DFT results

Formula  Symmetry  System  Method  Volume per atom [A^3/atom]  experiment
monoclinic HgAg₂SiO₄  No. 7  +0.8% uniaxial strain along [010]  PBEsol  14.0  -
InGaO3  R3c  -3% biaxial strain in the (0001) plane  AM05  10.9  unstrained InGaO3 (P63/mmc): volume = 11.42 Å³/atom (diffraction)
InS  P63mc  -  PET-MAD-S 1.6 (machine-learned potential)  26.6  InS (Pnnm): volume = 23.29 Å³/atom (diffraction)
diamond-cubic germanium  No. 227  -  r2SCAN  22.8  volume = 22.64 Å³/atom (298 K, diffraction)
orthorhombic SbB₇N₈  No. 35  -  GFN1-xTB (tight binding)  8.7  -
α-germanium(IV) nitride  -  -  LDA  12.3  -
Ta2Nb3C2N3  Amm2  -1% biaxial strain in the (001) plane  r2SCAN  10.9  -
tetragonal Sn₇MgO₈  No. 107  -  MACE-MPA-0+D3(BJ) (machine-learned potential)  17.9  -
monoclinic ordered Ga₀.₈₇₅Al₀.₁₂₅P₀.₃₇₅As₀.₆₂₅  No. 8  -1.6% biaxial strain in the (001) plane  PBEsol  21.3  -
high quartz (silicon dioxide)  -  -  revPBE  14.1  volume = 13.23 Å³/atom (diffraction)
delta-MoN  P63mc  -  PBE  10.1  volume = 10.01 Å³/atom (diffraction)
beta-Fe₂PO₅  -  -  PBEsol  11.1  volume = 11.08 Å³/atom (293 K, diffraction)